DFT (r2SCAN) run on TiSi2 contact to CdSe(000-1) finished: interface energy = 0.757 J/m²
r2SCAN+rVV10 with HSE06 band edges run on I4/mmm La2BiO2(101) contact on P-3m1 Ce2N2Se(01-11) (remark: this method failed a lab check: a barrier's change between two metals on one substrate) finished: electron barrier = 0.563 eV, hole barrier = 1.31 eV
r2SCAN+rVV10 run on interface between Mo(110) and NaTaO3(001) (orthorhombic perovskite type) (remark: this method failed a lab check: a work of adhesion's change between two substrates) finished: work of separation = 1.87 J/m², work of adhesion (at most twice the metal's surface energy) = 1.87 J/m², contact angle = 116 degrees
hybrid DFT (HSE06) run on chalcopyrite magnesium silicon arsenide (space group I-42d) finished: computed band gap = 1.81 eV; vs experimental value: band gap 1.83 eV
a dielectric-dependent hybrid + spin-orbit coupling run on β-Ga2O3–β-Al1.25In0.25Ga0.5O3 heterointerface, (001) orientation, at the in-plane lattice constant of β-Al0.5Ga1.5O3 finished: electron barrier from the first layer into the second = 0.651 eV, computed first layer's gap = 5.15 eV, computed second layer's gap = 6.00 eV
r2SCAN+rVV10 with HSE06 band edges run on P3121 GeO2(10-10)/Fm-3m Mg2Sn(111) finished: valence offset (film less substrate) = -4.85 eV, conduction offset (film less substrate) = 0.537 eV
r2SCAN+rVV10 run on Fd-3m YRh2(110) on Fm-3m Cs2PtCl6(110) finished: shortest distance across = 2.61 Å, interface dipole = -1.34 eV
r2SCAN+rVV10 with HSE06 band edges run on C2/c SrGeO3(100)/P4/nmm BiOF(001), fit 2 finished: valence offset (film less substrate) = -0.356 eV, conduction offset (film less substrate) = 0.709 eV
r2SCAN+rVV10 run on film of Fm-3m CoSi2(111) on Fm-3m Mg2Si(111) finished: shortest distance across = 2.48 Å, interface dipole = 2.25 eV
r2SCAN+D4 run on trigonal GST-147 finished: density = 6.30 g/cm³, energy above competing phases = 4 meV/atom; vs experimental value: density 6.503 g/cm³ (trigonal, calculated from lattice parameters)
r2SCAN+rVV10 with HSE06 band edges run on P-3m1 Ge2Sb2Te5(0001) on R-3m MgAl2Se4(0001) finished: valence offset (film less substrate) = 0.619 eV, conduction offset (film less substrate) = -1.01 eV
r2SCAN+rVV10 run on film of Fddd TiGe2(111) on F-43m AgI(110) finished: shortest distance across = 2.57 Å, interface dipole = -0.621 eV
r2SCAN+rVV10 run on Fm-3m Rh2P(110) on Cmce LaOS(201) finished: shortest distance across = 2.12 Å, interface dipole = 1.36 eV
r2SCAN+rVV10 run on film of P4/mmm MnPd(001) on Amm2 BaTiO3(100) (remark: this method failed a lab check: work of separation) finished: work of separation = 2.39 J/m²
r2SCAN+rVV10 run on P42/mnm SnO2(100) on R-3m KErS2(10-11) finished: work of separation = 0.678 J/m², shortest distance across = 2.29 Å, interface dipole = 2.57 eV
r2SCAN+rVV10 with HSE06 band edges run on P4/nmm TaMoN(001) contact on I-42d ZnGeP2(110) (remark: this method failed a lab check: a barrier's change between two metals on one substrate) finished: electron barrier = 1.58 eV, hole barrier = 0.289 eV
HSE06 + spin-orbit coupling run on InAlAs (68.75% In)–InGaAs (43.75% In) heterointerface, (001) orientation, at the in-plane lattice constant of InP finished: electron barrier from the first layer into the second = -0.254 eV, hole barrier from the first layer into the second = -0.122 eV, computed first layer's gap = 1.00 eV, computed second layer's gap = 0.627 eV
r2SCAN+rVV10 run on film of Im-3m Na(100) on Pm-3n V3Ge(100) finished: work of separation = 1.32 J/m², shortest distance across = 2.97 Å, contact potential = -1.55 eV
r2SCAN+rVV10 with HSE06 band edges run on Fdd2 Y3Ge5(011) contact on I-42d ZnSnP2(100) (remark: this method failed a lab check: a barrier's change between two metals on one substrate) finished: electron barrier = 0.993 eV, hole barrier = 0.724 eV
r2SCAN with hybrid band edges run on amorphous Si0.7Sc0.3O1.13N0.48 on GaN (remark: a learned potential made the glass; this method failed a lab check: barrier for electrons) finished: electron barrier = 2.58 eV
r2SCAN+rVV10 run on film of R-3c Ba3W2O9(01-12) on Fm-3m Cs2PbCl6(110) finished: work of separation = 0.208 J/m², shortest distance across = 3.09 Å, interface dipole = 0.137 eV
r2SCAN+rVV10 run on film of I4/mmm In(101) on P6/mmm SrAg5(0001) finished: work of separation = 1.62 J/m², shortest distance across = 2.92 Å, contact potential = -0.225 eV
r2SCAN+rVV10 run on film of P-4m2 AlInAs2(100) [zincblende (110)] on I4/mcm BaTe2(101) finished: work of separation = 0.836 J/m², shortest distance across = 2.59 Å, interface dipole = 0.851 eV
r2SCAN+rVV10 with HSE06 band edges run on Pbcn CaNb2O6(110) on I-42m Ag2ZnSnS4(001), fit 2 finished: valence offset (film less substrate) = -3.03 eV, conduction offset (film less substrate) = 0.932 eV
r2SCAN+rVV10 with HSE06 band edges run on interface between Cr(110) and Al2O3(100) (β-gallia structure) finished: electron barrier = 2.36 eV
r2SCAN+rVV10 run on film of P213 RuSi(100) on R-3m BaGeF6(01-12) finished: work of separation = 0.484 J/m², shortest distance across = 1.93 Å, interface dipole = 0.649 eV
r2SCAN+rVV10 run on Fm-3m Ir(111) on Pm-3m NiAl(110), fit 3 finished: work of separation = 4.48 J/m², shortest distance across = 2.41 Å, contact potential = 0.710 eV
r2SCAN+rVV10 run on GaS monolayer/NbS2 finished: unrelaxed work of separation = 0.255 J/m², spacing = 3.33 Å, work function of the contact = 6.26 eV, change of vacuum level on adding the sheet = -0.317 eV
r2SCAN+rVV10 with HSE06 band edges run on I41md NbP(001) on P4/nmm BiOF(001) (remark: this method failed a lab check: a barrier's change between two metals on one substrate) finished: electron barrier = 1.80 eV, hole barrier = 2.40 eV
r2SCAN+rVV10 run on film of Pm-3m LuMg(110) on Ia-3 Gd2O3(110) (remark: this method failed a lab check: work of separation) finished: work of separation = 2.00 J/m²
r2SCAN+rVV10 run on film of Cmcm ZrSi2(021) on R-3m BaTiF6(11-20), fit 3 (remark: this method failed a lab check: work of separation) finished: work of separation = 0.243 J/m²
r2SCAN+rVV10 run on film of Fm-3m NdSb(100) on Fm-3m KCl(100) finished: shortest distance across = 3.14 Å, interface dipole = 2.00 eV